Benchmark for CaCTeO5 (Pbca)

### Volume
| source | value | notes |
|---|---|---|
| DFT (r2SCAN) | 12.83 Å³/atom | calculated |
| r2SCAN+rVV10 | 12.54 Å³/atom | calculated |
| experiment | 12.92 Å³/atom | diffraction |

### Density
| source | value | notes |
|---|---|---|
| DFT (r2SCAN) | 4.2 g/cm³ | calculated |
| r2SCAN+rVV10 | 4.3 g/cm³ | calculated |
| experiment | 4.171 g/cm³ | mroseite, X-ray density |